C12H20N2NiO12 (P-1): calculated and measured properties

### Volume
| source | value | notes |
|---|---|---|
| r2SCAN+U+rVV10 | 8.34 Å³/atom | calculated |
| lab | 8.73 Å³/atom | 100 K, diffraction |